DFT results

| compound | symmetry | case | theory | remark | result | experiment |
|---|---|---|---|---|---|---|
| ordered Hf0.5Ti0.5S2 | P-3m1 | - | HSE06 hybrid DFT | - | calculated direct gap E_g,dir 1.274 eV | - |
| ordered Hf0.5Zr0.5Si0.5Ge0.5 | Pmma | at the lattice parameters of HfTiSiGe | DFT (PBE) | - | nearest-neighbor distance averaged over all atoms 2.698 Å; mean bond length between the Zr site and its 12 nearest neighbours 2.909 Å | - |
| Cr4MoCAs4 | P3m1 | - | PET-OMat-S (machine-learned potential) | without LO-TO splitting | highest-frequency Γ mode without LO–TO splitting 500 1/cm | - |
| Ga3AsSb2 | P3m1 | - | r2SCAN+D3(BJ)-ATM | - | V/N 26.5 A^3/atom | - |
| CaMgAsI | Pmm2 | +1% biaxial strain in the (001) plane | PBE+D3(BJ) | - | frequency of the lowest Γ-point optical mode (negative values denote imaginary frequencies) 35.22 1/cm | - |
| BaSi2 | P6/mmm | - | PET-OMAD-S (machine-learned potential) | - | bulk modulus B_0 50 GPa | BaSi2 (Pnma): bulk modulus = 27.9 GPa |
| defect chalcopyrite HgGa2S4 | - | uniaxial strain ε = +1% along [001] | DFT (PBEsol) | without LO-TO splitting | highest-frequency Γ mode without LO–TO splitting 359 1/cm | - |
| ordered KBr0.5I0.5 | P4/mmm | - | PET-MAD-S 1.6 (machine-learned potential) | - | formation energy -1.91 eV atom⁻¹ | - |